[PBE0@PBE] ZnSiN2 (P3m1): theoretical maximum bandgap in the neighbourhood of the Fermi energy = 2.778 eV, theoretical energy separation between the highest filled and lowest empty states = 2.778 eV
[PBE+D3(BJ)] epsilon-gallium selenide, -0.75% biaxial strain in the (0001) plane: theoretical maximum bandgap in the neighbourhood of the Fermi energy = 0.971 eV, theoretical energy separation between the highest filled and lowest empty states = 0.971 eV [expt.: unstrained GaSe (P-6m2): band gap = 2.03 eV (300 K, quoted from Bube 1960)]
[DFT (PBEsol)] moissanite-6H (silicon carbide), neutral antisite silicon on the carbon sublattice (site 1 of 3), 48-atom supercell: theoretical maximum bandgap in the neighbourhood of the Fermi energy = 0.351 eV, theoretical energy separation between the highest filled and lowest empty states = 0.351 eV [expt.: undoped SiC (6H, P63mc): band gap = 3.0 eV (indirect)]
[DFT (PBEsol)] ordered In0.5Al0.5Sb (P-4m2, #115), neutral vacant aluminum site, 32-atom supercell: theoretical maximum bandgap in the neighbourhood of the Fermi energy = 0.367 eV, theoretical energy separation between the highest filled and lowest empty states = 0.000 eV
[DFT (PBE)] InGa4AlN6 (Cm): theoretical maximum bandgap in the neighbourhood of the Fermi energy = 1.532 eV, theoretical energy separation between the highest filled and lowest empty states = 1.532 eV
[revPBE+D3] GeSi2N4 (P21/m): theoretical maximum bandgap in the neighbourhood of the Fermi energy = 3.769 eV, theoretical energy separation between the highest filled and lowest empty states = 3.769 eV
[DFT (PBE)] GaAl3O6 (R3), neutral H interstitial, 40-atom cell: theoretical maximum bandgap in the neighbourhood of the Fermi energy = 4.092 eV, theoretical energy separation between the highest filled and lowest empty states = 0.000 eV [expt.: GaAl3O6 (alloy, R-3c): band gap = 7.88 eV (film, XPS energy-loss onset)]
[DFT-LDA] NaBeSb (P63/mmc), under -1.6% of biaxial strain in the (0001) plane: theoretical maximum bandgap in the neighbourhood of the Fermi energy = 0.763 eV, theoretical energy separation between the highest filled and lowest empty states = 0.763 eV
[HSE03] TiSiC2 (Cm, #8): theoretical maximum bandgap in the neighbourhood of the Fermi energy = 1.413 eV, theoretical energy separation between the highest filled and lowest empty states = 1.413 eV
[DFT (PBE)] ordered Ga0.75Al0.25P (P-4m2, #115): theoretical maximum bandgap in the neighbourhood of the Fermi energy = 1.618 eV, theoretical energy separation between the highest filled and lowest empty states = 1.618 eV
[HSEsol] silica (P6322, #182), neutral vacant oxygen site (site 2 of 2), 36-atom supercell: theoretical maximum bandgap in the neighbourhood of the Fermi energy = 6.857 eV, theoretical energy separation between the highest filled and lowest empty states = 6.857 eV [expt.: undoped SiO2 (phase not stated): band gap = 9.0 eV (indirect)]
[HSEsol] Ba2ScTaO6 (Amm2, #38), nitrogen substitutional on oxygen (next to 2 Ta), 1 of 18 replaced: theoretical maximum bandgap in the neighbourhood of the Fermi energy = 1.741 eV, theoretical energy separation between the highest filled and lowest empty states = 0.411 eV, total magnetization of the cell = 0.999 Bohr magnetons, largest local spin magnetic moment μ_spin = 0.452 Bohr magnetons [expt.: undoped Ba2ScTaO6 (Fm-3m): band gap = 4.66 eV (powder, diffuse reflectance)]
[HSEsol] GeAsSe, sheet: theoretical maximum bandgap in the neighbourhood of the Fermi energy = 2.776 eV, theoretical energy separation between the highest filled and lowest empty states = 2.776 eV
[HSE06 hybrid DFT] InAl3NAs3 (Cm, #8): theoretical maximum bandgap in the neighbourhood of the Fermi energy = 1.206 eV, theoretical energy separation between the highest filled and lowest empty states = 1.206 eV
[DFT (PBE)] ordered MoS0.5Se1.5 (P3m1, #156): theoretical maximum bandgap in the neighbourhood of the Fermi energy = 0.778 eV, theoretical energy separation between the highest filled and lowest empty states = 0.778 eV
[r2SCAN meta-GGA] GeSi6 (Cm, #8), antimony substitutional on germanium (site 2 of 2), 1 of 6 replaced: theoretical maximum bandgap in the neighbourhood of the Fermi energy = 0.648 eV, theoretical energy separation between the highest filled and lowest empty states = 0.000 eV